Calculated properties

Measurements on BiBa6B3S12 (P21/c) find a volume of 25.68 Å³/atom (293 K, diffraction). Within r²SCANh, BiBa6B3S12 in P21/c is found to have an average volume per atom of 26.0 Å3/atom.
When CoB (Pnma) is measured, the volume is 7.86 Å³/atom (diffraction). CoB in Pnma was studied in vdW-DF-cx, where its average volume per atom equals 7.6 Å3/atom.